Simulation summary

When Ti2VGe6 (C222) is calculated with DFT (r2SCAN), the enthalpy of formation is -0.30 eV atom⁻¹.
We ran DFT (r2SCAN) on V5S4 (I4/m) and found that its crystal density is 5.034 g cm⁻³, its nearest-neighbor distance averaged over all atoms is 2.339 Å, its unit cell dimension a is 8.930 Å, its cell length c is 3.168 Å and its S–neighbour distance averaged over the 6 closest atoms is 2.395 Å. As measured, it has a = 8.988, c = 3.224 Å (diffraction).
We ran DFT-PBEsol on a neutral carbon vacancy (V_C) (site 5 of 7) in Hf3Nb3TiC7 (Cm) (42-atom cell) and found that its electronic DOS in a window of about ±0.4 eV centered on the Fermi energy is 0.272 states/eV per atom.
When Ca4Zn3Cu3Al2 (Pm) is calculated with hybrid DFT (HSE06) (remark: doubtful), the energy relative to the composition-weighted average of Ca2Zn3Al and Ca2Cu3Al in their P63/mmc forms is -1.202 meV atom⁻¹.
We ran DFT-PBEsol on Cr substituting for V in Zr2TiVN4 (R3m) (1 in 4) (remark: doubtful: the cells may differ in a second way, such as a distortion that only some of them made, so their differences needn't come from the stated change) and found that its substitution energy E_sub is 1.28 eV.
We ran GAM on a Sr2ZnPAs(100) slab (Cmc2_1) (4.2 Å film) (remark: doubtful: it includes the strain energy of another functional's geometry) and found that its specific surface energy is 0.63 J/m2.
We ran DFT-PBEsol on the (10-10) surface of Pd6SnTe2 (P-62m) (6.4 Å film) and found that its electronic DOS in a window of about ±0.2 eV centered on the Fermi energy is 0.525 states/eV per atom.
When Zr2Ir2CoNiAl2 (P-4m2) is calculated with DFT (r2SCAN), the electronic DOS in a window of about ±0.4 eV centered on the Fermi energy is 0.453 states/eV per atom, the spin polarization P close to the Fermi level is 31.96 % and the largest atomic spin magnetic moment is 1.480 μB.
We ran PET-OMat-S (machine-learned potential) on CaMgPH (P4/nmm) and found that its volume is 17.6 A^3/atom.
When a neutral Y vacancy in MgY4Te5 (I4/m) (30-atom cell, from the pure elements) is calculated with DFT-PBEsol, the ΔEf is 0.69 eV.
When an α-rubidium telluride(010) slab (Pnma) (5.5 Å film) is calculated with DFT (r2SCAN), the specific surface energy is 0.18 J/m2.
We ran DFT-PBEsol on a Zn6S5Te(100) slab (C2) (5.8 Å film) and found that its theoretical band-gap energy is 1.81 eV.
We ran DFT (LDA) on a neutral Co interstitial in Ti5Co2 (C2/c) (28-atom cell, Co-rich) (remark: doubtful: it includes the strain energy of another functional's geometry) and found that its ΔEf is -0.68 eV.
We ran DFT-PBEsol on Na6OTe2 (P-3m1) and found that its volume is 23.0 A^3/atom.
We ran DFT (r2SCAN) on ST12 silicon and found that its optical absorption threshold at 10 per micron is 2.072 eV, its reflectivity at 589 nm is 53.34 %, its n at 589 nm is 6.363, its absorption index k at 589 nm is 0.572, its n at 193 nm is 0.921 and its absorption index k at 193 nm is 2.787. In the lab, Si (Fd-3m) shows a refractive index of 3.5 (at 1300 nm).
When a zinc-for-magnesium substitution (Zn_Mg) in chalcopyrite magnesium silicon phosphide (I-42d) (1 in 8) is calculated with hybrid DFT (HSE06), the unit cell dimension a is 5.670 Å, the cell length c is 10.26 Å, the mean dopant-site bond length (CN = 4) is 2.457 Å and the relative change in volume per atom is -0.922 %.